Simulation summary

crystal  symmetry  case  theory  result  lab value
NiSbSe4  P2/m  +2.25% (001) biaxial strain  PBEsol  lattice constant a 5.248 Å; lattice constant b 3.807 Å; lattice constant c 6.387 Å; density 6.458 g/cm³; mean distance to the nearest neighbour 2.494 Å; shortest distance from Ni to its first shell of neighbours 2.440 Å  -
beta-Ga2Se3  Cc  -0.5% biaxial strain in the (100) plane  PBE  lattice constant a 6.818 Å; lattice constant b 11.92 Å; lattice constant c 6.740 Å; density 4.812 g/cm³; mean distance to the nearest neighbour 2.423 Å; shortest distance from Se to its first shell of neighbours 2.376 Å  Ga2Se3 (Cc): a = 6.66 Å (diffraction structure determination, on the paper's own axes)
V3GeN  Cmcm  at 5 GPa  r2SCAN  lattice constant a 3.004 Å; lattice constant b 9.910 Å; lattice constant c 7.697 Å; density 6.943 g/cm³; mean distance to the nearest neighbour 2.087 Å; shortest distance from Ge to its first shell of neighbours 2.525 Å  -
ordered KTa0.5Nb0.5O3  P4mm  -  PBE  lattice constant a 4.011 Å; lattice constant c 8.220 Å; density 5.625 g/cm³; mean distance to the nearest neighbour 2.119 Å; shortest distance from O to its first shell of neighbours 1.877 Å; longest distance from O to its first shell of neighbours 2.011 Å  -
CaCH2O3Cl  C2/m  -  r2SCAN  lattice constant a 9.808 Å; lattice constant b 7.330 Å; lattice constant c 6.931 Å; density 2.430 g/cm³; mean distance to the nearest neighbour 1.414 Å; β of the conventional cell 131.0 °  b = 7.38 Å (single crystal, 297 K, single-crystal X-ray diffraction, on the paper's own axes)
PtRhW6  P4/mmm  +2% (001) biaxial strain  r2SCAN  lattice constant a 4.039 Å; lattice constant c 7.694 Å; density 18.53 g/cm³; mean distance to the nearest neighbour 2.783 Å; shortest distance from W to its first shell of neighbours 2.776 Å; longest distance from W to its first shell of neighbours 2.856 Å  -
O6Si2Ti  C222  +1% [100] uniaxial strain  PBEsol  lattice constant a 5.205 Å; lattice constant b 9.413 Å; lattice constant c 5.791 Å; density 2.341 g/cm³; mean distance to the nearest neighbour 1.644 Å; shortest distance from Si to its first shell of neighbours 1.621 Å  -
trigonal tellurium  -  -3% (0001) biaxial strain  PBE+D3(BJ)  lattice constant a 4.168 Å; lattice constant c 6.098 Å; density 6.930 g/cm³; mean distance to the nearest neighbour 2.950 Å; shortest distance from Te to its first shell of neighbours 2.950 Å; longest distance from Te to its first shell of neighbours 2.950 Å  unstrained Te (hexagonal (A8), P3121): a = 4.457, c = 5.929 Å (293 K); unstrained Te (hexagonal-rhombohedral, P3121): density 6.24 g/cm³ (293 K)
CGe3  R3m  under an applied pressure of 4 GPa  PBE  lattice constant a 3.601 Å; lattice constant c 18.20 Å; density 5.604 g/cm³; mean distance to the nearest neighbour 2.119 Å; shortest distance from C to its first shell of neighbours 1.991 Å; longest distance from C to its first shell of neighbours 2.157 Å  -
CMoN3TaV2  P3m1  -  PBE  lattice constant a 2.849 Å; lattice constant c 11.09 Å; density 9.219 g/cm³; mean distance to the nearest neighbour 2.119 Å  -
rock-salt NbC  Fm-3m  -  PBEsol  lattice constant a 4.448 Å; density 7.918 g/cm³; mean distance to the nearest neighbour 2.224 Å  a = 4.477 Å (rock salt), density 7.6 g/cm³ (given as specific gravity)
FeS4Ta  P-6m2  -  rev-vdW-DF2  lattice constant a 3.247 Å; lattice constant c 11.64 Å; density 5.704 g/cm³; mean distance to the nearest neighbour 2.376 Å  -